{"formula": "Mo₂SeTe₃", "sg": "No. 156", "case": "uniaxially strained by +1% along [112̄0]", "xc": "rev-vdW-DF2", "computed band gap [eV]": 0.5}
{"formula": "TiPdSi₄", "sg": "No. 38", "case": "in the TiNiSi₄ lattice", "xc": "LDA", "computed band gap [eV]": 0.0}
{"formula": "GaAlBi2", "sg": "P3m1", "case": "on the lattice of GaAlSb2", "xc": "PBE+D3", "computed band gap [eV]": 0.0}
{"formula": "Tl2SnCl6", "sg": "Fm-3m", "xc": "PBE0@PBE", "computed band gap [eV]": 4.4}
{"formula": "orthorhombic tin monoselenide", "sg": "No. 62", "case": "uniaxially strained by +2.25% along [010], zero transverse strain", "xc": "PBE0@PBE", "remark": "doubtful: the k-points may have missed a band edge, or a crossing of bands", "computed band gap [eV]": 1.8, "experiment": "unstrained SnSe (Pnma): band gap = 0.88 eV (polycrystal, 95% dense, UV-Vis-NIR reflectance)"}
{"formula": "Pt₅Rh₃", "sg": "No. 139", "xc": "LDA", "computed band gap [eV]": 0.0}
{"formula": "GaInNAs", "sg": "R3m", "case": "at 1 GPa", "xc": "r²SCAN+rVV10", "computed band gap [eV]": 0.0}
{"formula": "MgZr2O5", "sg": "Cmcm", "case": "+1.5% biaxial strain in the (001) plane, other dimensions held", "xc": "HSE06@PBE", "computed band gap [eV]": 6.3}
{"formula": "KLaTi₂O₆", "sg": "No. 25", "xc": "r2SCAN", "computed band gap [eV]": 2.3}
{"formula": "rutile hafnia", "xc": "GW (G0W0@PBE)", "computed band gap [eV]": 5.5, "experiment": "HfO2 (phase not stated): band gap = 5.93 eV"}
{"formula": "GeSi₂N₄", "sg": "No. 9", "case": "uniaxially strained by +1.6% along [100], zero transverse strain", "xc": "HSE06@PBE", "computed band gap [eV]": 4.6}
{"formula": "Ti₂MnCN₂", "sg": "No. 156", "xc": "PBEsol", "computed band gap [eV]": 0.0}
{"formula": "CdZnSSe", "sg": "No. 156", "xc": "HSE06@PBE", "computed band gap [eV]": 1.4, "experiment": "Cd0.5Zn0.5S0.5Se0.5 (wurtzite, P63mc): band gap = 2.43 eV (film, 300 K, optical transmission)"}
{"formula": "Zn5S4Se", "sg": "I-4m2", "case": "+1.2% biaxial strain in the (001) plane", "xc": "PBEsol", "computed band gap [eV]": 1.8}
{"formula": "PbTi₂SnO₆", "sg": "No. 123", "xc": "HSE06", "computed band gap [eV]": 2.2}
{"formula": "InGa₂P₃", "sg": "No. 119", "xc": "HSE06@PBE", "computed band gap [eV]": 2.1}
{"formula": "α-ZrPt", "xc": "PBE", "computed band gap [eV]": 0.0, "experiment": "band gap = 0 eV (a metal, no gap)"}
{"formula": "HfTiPtSe6", "sg": "P3m1", "case": "+3% biaxial strain in the (0001) plane", "xc": "LDA", "computed band gap [eV]": 0.0}
{"formula": "InGa₄AsSb₄", "sg": "No. 160", "xc": "vdW-DF-C09", "computed band gap [eV]": 0.0}
{"formula": "ZnAl2Se4", "sg": "I-4", "case": "-3% uniaxial strain along [001], other dimensions held", "xc": "HSE06@PBE", "computed band gap [eV]": 3.1, "experiment": "unstrained ZnAl2Se4 (I-4): band gap = 3.5 eV (single crystal, 298 K)"}
{"formula": "MgGeSe3", "case": "sheet", "xc": "LDA", "computed band gap [eV]": 0.0}
{"formula": "B1 rubidium fluoride", "case": "(110)-plane biaxial strain: -3%, cell clamped out of plane", "xc": "PBEsol", "computed band gap [eV]": 5.6, "experiment": "unstrained RbF (rock salt, Fm-3m): band gap = 10.3 eV (mostly low-temperature values)"}
{"formula": "tiemannite (mercury selenide)", "case": "pressure: 0.5 GPa", "xc": "PBE+D3", "computed band gap [eV]": 0.0, "experiment": "HgSe (F-43m) at ambient pressure: band gap = 0.0 eV (zero-gap material)"}
{"formula": "AlGaN₂", "sg": "No. 51", "case": "in the AlInN₂ lattice", "xc": "rev-vdW-DF2", "computed band gap [eV]": 0.6}
{"formula": "NaCl-type calcium selenide", "xc": "PBE0@PBE", "computed band gap [eV]": 3.8, "experiment": "band gap = 3.85 eV"}
{"formula": "Ti₃VSi₂Ge₂", "sg": "No. 47", "case": "(001)-plane biaxial strain: +1.6%, cell clamped out of plane", "xc": "r2SCAN", "computed band gap [eV]": 0.0}
{"formula": "MnFe₂CoNi₈", "sg": "No. 123", "case": "uniaxially strained by -4.5% along [001]", "xc": "LDA", "computed band gap [eV]": 0.0}
{"formula": "yttrium niobate", "sg": "No. 65", "case": "pressure: 5 GPa", "xc": "GW (G0W0@PBE)", "computed band gap [eV]": 3.6, "experiment": "YNbO4 (C2/c): optical gap = 4.4 eV (at an unstated temperature, from Tauc plots of transmittance, on a single crystal)"}
{"formula": "Sr6CN2Se", "sg": "P4/mmm", "xc": "PBE", "computed band gap [eV]": 0.0}
{"formula": "SrTiO3", "sg": "P63/mmc", "case": "+2% uniaxial strain along [1-100]", "xc": "HSE06", "computed band gap [eV]": 3.3, "experiment": "unstrained SrTiO3 (cubic perovskite): band gap = 3.3 eV (stated as direct at zone centre)"}
{"formula": "GeSi₂O₆", "sg": "No. 21", "case": "pressure: 3 GPa", "xc": "PBE+D3(BJ)", "computed band gap [eV]": 4.6}
{"formula": "CrCTe", "sg": "No. 31", "case": "-1% biaxial strain parallel to (010)", "xc": "PBE", "computed band gap [eV]": 0.0}